Task: estimate the hybrid DFT (HSE06) result for CuGeAsS [R3m].
Answer: net spin moment 0.00 μB/atom

Task: estimate the r2SCAN+rVV10 result for monoclinic rubidium tantalate [C2/m].
Answer: atomic volume 16.5 Å³/atom
In the lab, it shows a volume of 16.53 Å³/atom (diffraction).